Computed values

## thiourea phase V (CH4N2S), at 1.5 GPa
rVV10 results
minimum optical phonon frequency ω_min at the Γ point (imaginary modes negative): 24.23 1/cm

## LaCo2As2 in I4/mmm
GGA-PBEsol results
atomic volume: 16.6 Å³ per atom
measured: volume = 17.21 Å³/atom (298 K, diffraction)